First-principles data

Compound  Symmetry  Case  measured  Theory  Remark  Calculated smallest direct gap [eV]
orthorhombic Sr2Si  Pnma  -0.75% biaxial strain in the (010) plane  -  LDA  -  0.282
trigonal Al1 Ga1 In2 N4  P3m1, no. 156  at p = 9 GPa  -  PBEsol  -  0.702
monoclinic Cd1 Se1 Sn1 Te1  Cm, no. 8  same cell size and shape as SnGeTeSe  -  PBE  doubtful: the gap is so narrow that the bands may be crossed or inverted  0.542
LaTiBiO6  P312  -  -  HSE06  -  3.079
monoclinic Al2 Ga1 N4 Sc1  Cm, no. 8  (010) in-plane biaxial strain of +2.4%, no out-of-plane cell relaxation  -  PW91  -  2.885
alpha-Li2O  -  (110)-plane biaxial strain: +1.2%  -  PBEsol  -  5.156
cubic perovskite CaHfO3  Pm-3m, no. 221  at p = 1.5 GPa  -  GW (G0W0@PBE)  -  5.632
monoclinic Cl4 Cu1 In1  P2/m, no. 10  -  -  HSEsol  -  2.042
rhombohedral Bi1 O3 Sc1  R3c, no. 161  (0001) in-plane biaxial strain of -1.5%, no out-of-plane cell relaxation  -  HSE06  -  4.301
zinc-blende AlP  F-43m, no. 216  (111) in-plane biaxial strain of +3%, no out-of-plane cell relaxation  unstrained AlP (F-43m): smallest direct gap 3.6 eV (298 K, at zone centre)  HSE06@PBE  -  3.418
Pb1 Se2 Sn1  -  2D sheet  -  PBEsol  -  1.022
γ-CuBr  F-43m, no. 216  -  band gap 2.94 eV (298 K)  GFN1-xTB (tight binding)  -  2.183
tetragonal Ge1 O4 Ti1  P-42_1m, no. 113  -  -  RPBE  -  1.600
portlandite (CaH2O2)  -  (0001)-plane biaxial strain: +0.75%  -  GW (G0W0@LDA)  -  6.899
trigonal Al2 B3 Ga1 N6  P3m1, no. 156  [11-20], [1-100] shear strain component = +4.5%  -  mBJ  -  4.422
Mo1 S3 Se3 W2  -  2D sheet, +3% in-plane biaxial strain  -  GLLB-SC  -  1.694
orthorhombic Ca1 O6 Sn1 Sr1 Ti1  Pmmm, no. 47  at p = 2.5 GPa  -  PBE  -  2.998
trigonal Al3 Ga3 P1 Sb5  P3m1, no. 156  -  -  LAK  -  0.641
tetragonal Cl6 In1 K2 Li1  P4/mmm, no. 123  -  -  PBEsol  -  1.655
LiCaP  P-62m  -  -  GW (G0W0@PBE)  -  2.517
trigonal Ge2 Sc2 Te5  P-3m1, no. 164  -  -  HSE06  -  1.069
hexagonal Ga1 In1 S2  P-6m2, no. 187  same cell size and shape as InGaSe2  -  LDA  -  0.534
B4N3P  R-3m  +3% shear strain between [1-100] and [11-20]  -  HSE06@PBE  -  3.865
monoclinic Cd3 Mg1 O6 Zn2  Cm, no. 8  (001)-plane biaxial strain: +1.6%  -  PBEsol+U  -  0.446
orthorhombic Ba1 Ca1 O6 Ti2  Amm2, no. 38  (001)-plane biaxial strain: -0.5%  -  PBE  -  2.639
monoclinic Al4 Ga1 In1 N6  Cm, no. 8  (100)-plane biaxial strain: -0.8%  -  HSE06@PBE  -  3.730
2H-GaP  -  (0001)-plane biaxial strain: -1%  GaP (P63mc): band gap 2.19 eV (nanostructure, film, 10 K, photoluminescence excitation)  RPBE  -  1.534
Ruddlesden-Popper Ba2PbO4  -  at p = 5 GPa  -  HSE06@PBE  -  3.077
Al3AsSb2  P3m1  -  -  TASK  -  1.372
trigonal Cd2 S1 Te1  P3m1, no. 156  -1% [11-20] uniaxial strain  -  HSE06  doubtful: the step to a band edge, which was taken from another method's bands, may not hold here  0.819
monoclinic Ge1 Mg1 O2  C2/m, no. 12  at p = 5 GPa  -  HSE06@PBE  -  3.876
InBN2  P3m1  -  -  HSE06@PBE  -  1.875